Simulation summary

| Crystal | Space group | Case | measured | Functional | Remark | Result |
|---|---|---|---|---|---|---|
| Al5P4Sb | R3m | - | - | PET-OMat-S (machine-learned potential) | - | cell volume per atom 22.5 Å³ per atom |
| MgTaPt6 | P4/mmm | - | - | BLYP | - | enthalpy of formation -0.74 eV atom⁻¹ |
| rhombohedral S | R-3 | - | - | PBEsol+D3 | - | conduction-band effective mass 1.29 m₀ |
| beta-TeO2 | Pbca | - | optical gap = 3.7 eV (optical absorption) | DFT-LDA | - | calculated electronic band gap 2.22 eV |
| CoI2 | - | nanosheet, fixed CdI2 cell | - | HSE06 hybrid DFT | - | maximum local spin moment 2.632 μ_B |
| Zr6ZnBi2 | P-62m | - | - | mBEEF | - | cell volume per atom 22.4 Å³ per atom |
| Pb2SnCd2Se5 | I4mm | - | - | N12 | - | cell volume per atom 26.3 Å³ per atom |
| Mn3Ru4Zn | R-3m | fixed Ta3Ru4Zn cell | - | DFT (PBEsol) | - | density of electronic states g(E) within roughly 0.2 eV on either side of the Fermi level 0.899 states/eV per atom; spin polarization near the Fermi level 29.34 %; maximum local spin moment 3.165 μ_B |
| Co2B | P63/mmc | - | - | SCAN | doubtful: it includes the strain energy of another functional's geometry | enthalpy of formation -0.01 eV atom⁻¹ |
| GeSb2Te4 | I-4m2 | - | - | DFT (PBEsol) | - | cell volume per atom 30.7 Å³ per atom |
| Hg3SnSe2Br6 | C2/m | - | - | r2SCAN meta-GGA | - | cell volume per atom 32.8 Å³ per atom |
| Zn2HgP6F6 | C2/m | - | - | r2SCAN meta-GGA | doubtful | mh* (harmonic average over directions) 2.632 m₀ |
| WAu3 | Pmmn | +0.75% [010] uniaxial strain | - | r2SCAN meta-GGA | - | unit cell dimension a 4.650 Å; length of lattice vector b 6.051 Å; lattice constant c 4.812 Å; density ρ 19.00 g/cm³; mean nearest-neighbour distance 2.766 Å; shortest W–neighbor distance in the first coordination shell 2.785 Å |
| HfZrTaSe6 | R3 | - | - | rev-vdW-DF2 | - | cell volume per atom 23.7 Å³ per atom |
| BaTi2O5 | Pnma | - | BaTi2O5 (C2): band gap = 3.4 eV (single crystal, optical absorption edge) | HSE06 hybrid DFT | - | calculated electronic band gap 4.46 eV |
| body-centered cubic Nb | - | under biaxial strain of -0.8% in the (110) plane | unstrained Nb (Im-3m): volume = 18.07 Å³/atom (diffraction) | HISS+SOC | - | cell volume per atom 17.9 Å³ per atom |
| Co5Ni3 | Cmmm | - | - | r2SCAN meta-GGA | - | unit cell dimension a 6.926 Å; length of lattice vector b 7.093 Å; lattice constant c 3.462 Å; density ρ 9.192 g/cm³; mean nearest-neighbour distance 2.443 Å; shortest Ni–neighbor distance in the first coordination shell 2.428 Å |
| Ni2CoAl4 | P4/mmm | - | - | MS1 | - | calculated electronic band gap 0.00 eV |
| LaNa3Se3 | R-3 | - | - | r2SCAN meta-GGA | - | density ρ 3.651 g/cm³; mean nearest-neighbour distance 2.851 Å; unit cell dimension a 8.089 Å; lattice constant c 21.42 Å; average Se-site bond length (6 nearest neighbors) 2.945 Å |
| Na3GaI4 | I4/mmm | - | - | r2SCAN meta-GGA | - | enthalpy of formation -1.30 eV atom⁻¹ |
| Li6LaSc | P4/mmm | - | - | PET-OMAD-S (machine-learned potential) | doubtful: it relaxed to a cell whose proportions differ from the given one's by over 8%; without LO-TO splitting | top zone-centre optical mode 321 cm⁻¹ |
| Pb2ScBiO6 | R-3 | - | - | HSE06 hybrid DFT | - | conduction-band effective mass 0.54 m₀ |
| AuZnInSe3 | P1 | - | - | DFT (PBEsol) | - | cell volume per atom 25.5 Å³ per atom |
| K2AgCuTe2 | P-6m2 | - | - | AM05 | without LO-TO splitting | top zone-centre optical mode 192 cm⁻¹ |
| C6H5FN2 | P-1 | at 4.5 gigapascals | - | rVV10 | doubtful: this method may have relaxed the cell to another structure than the given one | conduction-band effective mass 4.82 m₀ |
| 36H-SiC | - | - | SiC (hexagonal, P63mc): band gap = 3.26 eV | HISS | - | calculated electronic band gap 3.26 eV |
| Hg4Sn4PNAs6 | P1 | - | - | BEEF-vdW | - | calculated electronic band gap 0.00 eV |
| AlSb | R-3m | at 4 gigapascals | AlSb (F-43m) at ambient pressure: volume = 28.86 Å³/atom (diffraction) | TPSS | - | cell volume per atom 21.2 Å³ per atom |
| β-GaSe | P63/mmc | -2% [11-20] uniaxial strain | unstrained GaSe (P63/mmc): band gap = 2.0 eV | SCAN0 | - | calculated electronic band gap 2.92 eV |
| Sc4Fe | I4/m | +3% [001] uniaxial strain | - | PET-OMat-S (machine-learned potential) | - | strain energy Es 5.275 meV/atom; axial stress under uniaxial loading (tensile positive) 2.696 GPa |
| C5H8F4N2O | C2/c | +1.5% biaxial strain parallel to (001), zero out-of-plane strain | - | rVV10 | - | strain energy Es 0.418 meV/atom; direction-averaged in-plane stress σip (positive for tension) 0.485 GPa |
| TiCo2Sn | P4/mmm | +1% biaxial strain in the (001) plane | - | MACE-MPA-0 (machine-learned potential) | without LO-TO splitting | top zone-centre optical mode 256 cm⁻¹ |